In2RuO5 in Pnma | r2SCAN | largest atomic moment: 0.77 μB | magnetisation: 0.00 T | lead of parallel spins over the best other order: -83 meV per magnetic atom
VAu4Sb3 in Cmmm | r2SCAN+rVV10 | largest atomic moment: 1.62 μB | magnetisation: 0.00 T | size of the spin polarisation at Fermi level: 0.00 % | lead of parallel spins over the best other order: -134.1 meV per magnetic atom
PrCo2As2 in I4/mmm | r2SCAN (remark: 4f moments left out; the magnetic order is undecided) | largest atomic moment: 0.99 μB | magnetisation: 0.27 T | size of the spin polarisation at Fermi level: 5 % | lead of parallel spins over the best other order: 0.0 meV per magnetic atom
GaV3O8 in Cm | r2SCAN+U (remark: the magnetic order is undecided) | largest atomic moment: 0.86 μB | magnetisation: 0.17 T | lead of parallel spins over the best other order: 1 meV per magnetic atom
TiCrCuAl in F-43m | PBEsol | largest atomic moment: 0.47 μB | magnetisation: 0.12 T | size of the spin polarisation at Fermi level: 56 % | lead of parallel spins over the best other order: 7 meV per magnetic atom
Mn2AlO2F3 in P-1 | r2SCAN+U | largest atomic moment: 4.28 μB | magnetisation: 0.00 T | lead of parallel spins over the best other order: -21 meV per magnetic atom
CrHfTe in P4/nmm | r2SCAN+rVV10 | largest atomic moment: 3.46 μB | magnetisation: 0.00 T | size of the spin polarisation at Fermi level: 0.00 % | lead of parallel spins over the best other order: -404 meV per magnetic atom
RbFeO2 in P21 | r2SCAN+U | largest atomic moment: 3.71 μB | magnetisation: 0.00 T | lead of parallel spins over the best other order: -297 meV per magnetic atom [lab value: RbFeO2 (Pbca): ordered moment = 3.925 μB (for Fe, neutron powder diffraction)]
Y5B in Cmcm | r2SCAN (remark: the magnetic order is undecided) | largest atomic moment: 0.41 μB | magnetisation: 0.20 T | size of the spin polarisation at Fermi level: 3 % | lead of parallel spins over the best other order: 0.0 meV per magnetic atom
Cs4MnFe3O8 in C2 | HSE06 | largest atomic moment: 3.72 μB | magnetisation: 0.00 T | lead of parallel spins over the best other order: -250 meV per magnetic atom
CrSnF7 in C2221 | r2SCAN+U+rVV10 | largest atomic moment: 2.39 μB | magnetisation: 0.00 T | lead of parallel spins over the best other order: -4 meV per magnetic atom
NiPd3Cu4 in Im-3m | r2SCAN | largest atomic moment: 0.79 μB | magnetisation: 0.09 T | size of the spin polarisation at Fermi level: 51 % | lead of parallel spins over the best other order: 11 meV per magnetic atom